| compound | symmetry | case | method | remark | result | experimental value |
|---|---|---|---|---|---|---|
| Mn2LaBaS5 | No. 123 | - | r2SCAN | doubtful: it includes the strain energy of another functional's geometry | E_form -1.72 eV per atom | - |
| Hf4Mn | Ibam | +1% biaxial strain in the (001) plane | AM05 | doubtful: the smearing may have much effect on the result | magnetization M 0.08 Bohr magnetons per atom | - |
| C2H6N10S2 | P-1 | +1% biaxial strain in the (001) plane, other dimensions held | HSE06+D3 | - | theoretical band-gap energy 3.45 eV | - |
| C4Te6 | P21/c | - | LDA | - | average volume per atom 24.6 Å³ per atom | - |
| C4H12CdI2N4S4 | No. 43 | - | r2SCAN+D3(BJ) | doubtful: it includes the strain energy of another functional's geometry | E_form -0.26 eV per atom | - |
| Np | No. 129 | +3% biaxial strain in the (001) plane | r2SCAN | - | N(E) within ~0.2 eV of E_F 2.415 states/eV per atom; average Fermi velocity 1.891 10⁵ m/s; E_strained − E_unstrained 50.95 meV per atom; average of the two in-plane principal stresses (tension taken as positive) 13.10 GPa | - |
| Mg2GdAg | I4/mmm | - | PBEsol+SOC | - | N(E) within ~0.4 eV of E_F 1.163 states/eV per atom; maximum site-projected spin moment 6.867 μ_B; largest magnitude of the atomic orbital moment μ_L 0.100 μ_B | - |
| CrSn2Te2F2 | No. 115 | - | PBEsol | not the ground state | average volume per atom 22.3 Å³ per atom | - |
| Sn3TiO8 | No. 71 | +2% biaxial strain in the (001) plane, other dimensions held | rigid-ion Morse (force field) | - | E_strained − E_unstrained 15.61 meV per atom; average of the two in-plane principal stresses (tension taken as positive) 10.22 GPa | - |
| WMnB | No. 127 | on the lattice of MoWB | r2SCAN | doubtful | shear modulus (VRH average) 128.1 GPa; polycrystalline Young's modulus (Hill) 257.1 GPa; elastic stiffness coefficient c11 298.2 GPa; elastic stiffness coefficient c12 -43.56 GPa; elastic stiffness coefficient c13 7.30 GPa; elastic stiffness coefficient c33 238.7 GPa | - |
| GaSbSe | Cm | - | TM | - | hole effective mass m_h* harmonically averaged over directions 0.726 m₀ | - |
| Au4RhSc5 | No. 123 | on the lattice of Sc5RhPd4 | vdW-DF-C09 | - | N(E) within ~0.2 eV of E_F 0.718 states/eV per atom | - |
| C14H10 | No. 4 | - | PET-OMat-S+D3(BJ) (machine-learned potential) | without LO-TO splitting | ω_max(Γ) 3143 cm^-1 | highest zone-centre phonon 3088 cm⁻¹ (295 K, Raman scattering) |
| AlPt2 | No. 62 | +1% biaxial strain in the (100) plane | PET-OMat-S (machine-learned potential) | - | E_strained − E_unstrained 2.849 meV per atom; average of the two in-plane principal stresses (tension taken as positive) 3.025 GPa | - |
| Sc2S2Te | No. 139 | - | r2SCAN | - | ρ 3.954 g/cc; average distance from each atom to its closest neighbor 2.732 angstrom; length of lattice vector a 4.278 angstrom; unit-cell edge length c 12.93 angstrom; mean Sc-site bond distance (CN = 4) 2.523 angstrom | - |
| Fe6GaIn | P4/mmm | on the lattice of Fe6GaAl | r2SCAN | - | magnetization M 1.80 Bohr magnetons per atom | - |
| NiSi2P3 | No. 9 | - | r2SCAN+rVV10 | - | theoretical band-gap energy 0.00 eV | - |
| PbO2 | Pnma | - | LDA | - | N(E) within ~0.4 eV of E_F 0.564 states/eV per atom | - |
| CuRb2Po2 | No. 72 | +1.5% biaxial strain in the (001) plane | r2SCAN | - | longest Po bond length in the first coordination shell 2.716 angstrom; (001) out-of-plane strain -0.770 % | - |
| Hg2Zn2Cd2S3Se3 | No. 1 | P1 order with 50% unlike pairs | MACE-MPA-0 (machine-learned potential) | - | E_form -0.50 eV per atom | - |
| Ni7Nb | No. 225 | - | r2SCAN | doubtful | average volume per atom 11.3 Å³ per atom | - |
| ordered GaSe0.625S0.375 | No. 156 | - | PBEsol+D3(BJ) | - | theoretical smallest direct gap 1.060 eV | - |
| L12 Ir3Ta | - | - | PBEsol | - | N(E) within ~0.2 eV of E_F 0.368 states/eV per atom; average Fermi velocity 6.056 10⁵ m/s; shear modulus (VRH average) 226.7 GPa; polycrystalline Young's modulus (Hill) 561.0 GPa; elastic stiffness coefficient c11 579.5 GPa; elastic stiffness coefficient c12 244.4 GPa | - |
| AlWO4 | No. 88 | - | PBEsol | - | E_form -2.46 eV per atom | - |
| OsCoBa2O6 | No. 139 | on the lattice of Sr2CoOsO6 | BEEF-vdW | - | N(E) within ~0.2 eV of E_F 0.835 states/eV per atom; electron spin polarization in an energy window around E_F 26.53 %; maximum site-projected spin moment 2.577 μ_B | - |
| Y2CuO4 | I4/mmm | - | SevenNet-l3i5 (machine-learned potential) | - | average volume per atom 12.7 Å³ per atom | - |
| Al2In3P3As2 | No. 8 | - | r2SCAN | - | threshold energy for strong absorption (10 per micrometer) 2.627 eV; R at 589 nm 31.27 %; n at 589 nm 3.528; extinction coefficient k at 589 nm 0.178; n at 193 nm 1.386; extinction coefficient k at 193 nm 2.611 | - |
| InNiPdMg | No. 216 | - | PBEsol | without LO-TO splitting | ω_max(Γ) 267 cm^-1 | - |
| GaCu4Y | No. 65 | - | HSE06 | - | N(E) within ~0.2 eV of E_F 0.309 states/eV per atom | - |
| AuAg4 | I4/mmm | - | vdW-DF3-opt2 | - | N(E) within ~0.2 eV of E_F 0.243 states/eV per atom | - |
| Ba3SrFe2Se9 | P3m1 | - | WC | not the ground state | N(E) within ~0.4 eV of E_F 0.756 states/eV per atom; maximum site-projected spin moment 2.856 μ_B | - |
| Pt4ErSr2Si3 | No. 115 | - | PET-OMat-S (machine-learned potential) | - | average volume per atom 20.3 Å³ per atom | - |